Simulation summary

Q: What does r2SCAN+rVV10 give for K₂HfSe₃ (space group C2/m, no. 12)?
A: The average volume per atom is 27.8 Å³/atom.

Task: estimate the r2SCAN, against HSE06's band edges result for B on Ge's site in Cu2GeO3 (space group Cc).
Answer: min(E_T − E_V, E_C − E_T) for the deepest defect level 0.63 eV

Task: estimate the r2SCAN+rVV10 result for ScGe₂ (space group Cmcm, no. 63).
Answer: incompressibility 89 GPa

Q: What does r2SCAN give for LaMgPdSi₂ (space group I4̄m2, no. 119)?
A: The specific surface energy of the easiest face in its most favourable termination is 1.14 J m⁻².

Q: What does HSE06 give for TlIn₅Se₇ (space group P2₁/m, no. 11)?
A: The computed energy band gap is 0.77 eV.

Q: What does r2SCAN give for PrCoSbH (space group P4/nmm, no. 129) (remark: 4f moments left out)?
A: The net spin moment is 0.00 Bohr magnetons per atom.

Task: estimate the r2SCAN+rVV10 result for the (101̄0) facet of Na₂Ga₄O₇ (space group P3̄1m, no. 162).
Answer: VBM depth below vacuum 6.07 eV

Q: What does r2SCAN give for a neutral N vacancy in ScTiN2 (space group I41/amd) (N-rich)?
A: The defect formation enthalpy ΔH_f is 3.67 eV.

Q: What does r2SCAN give for RhIr2 (space group Immm)?
A: The transport spin polarization (negative if minority spins dominate) is 0.00 %, the lowest plasma frequency ω_p along any direction is 7.98 eV, the ω_p (maximum over directions) is 9.12 eV, the ρλ is 4.7 10⁻¹⁶ Ω m², the ρ_0λ along the optimal transport axis is 4.0 10⁻¹⁶ Ω m² and the (ρλ)_max (worst axis) is 5.2 10⁻¹⁶ Ω m².

Q: What does r2SCAN give for the (112̄1) facet of CaRh₃B₂ (space group P6/mmm, no. 191)?
A: The workfunction is 3.65 eV.

Q: What does r2SCAN+rVV10 give for ThCu₄Al₈ (space group I4/mmm, no. 139)?
A: The formation energy from the elements is -0.30 eV/atom.

Task: estimate the r2SCAN+U result for ScGa8V7O24 (space group P-3m1) (remark: the magnetic order is undecided).
Answer: maximum local magnetic moment 1.62 μ_B, saturation magnetization 0.39 T and energy by which FM order is favored over the best competing order 0.0 meV per magnetic atom

Q: What does r2SCAN give for FeCoAl₂ (space group P4/mmm, no. 123)?
A: The ρ_calc is 5.95 g/cm^3, the energy above the convex hull of competing phases is 44 meV per atom, the E_coh per atom is 4.49 eV/atom and the density of states at the Fermi level is 0.44 per eV per atom.

Task: estimate the an optimally tuned hybrid (PBE-based) result for antifluorite Mg₂Si.
Answer: computed E_g,dir − E_g,fund (OT hybrid functional) 1.90 eV, tuned SR EXX fraction 15.7 % and position variance ⟨r²⟩ − ⟨r⟩² of the tuning Wannier function 4.76 Å²

Q: What does r2SCAN+rVV10 give for 2H-NbSe₂ (remark: the magnetic order is undecided)?
A: The net spin moment is 0.29 Bohr magnetons per atom.

When CaCd2P2 (P-3m1) is measured, the band gap is 1.58 eV (powder, photoluminescence) and the density is 4.87 g/cm³ (CaAl2Si2 type, X-ray density, X-ray diffraction).
Task: estimate the HSE06 result for CaCd₂P₂ (space group P3̄m1, no. 164).
Answer: computed smallest direct band-gap energy E_g,dir 1.60 eV, bandgap calculated with spin–orbit coupling (SOC) 1.58 eV, ρ_calc 4.83 g/cm^3 and energy above the convex hull of competing phases -99 meV per atom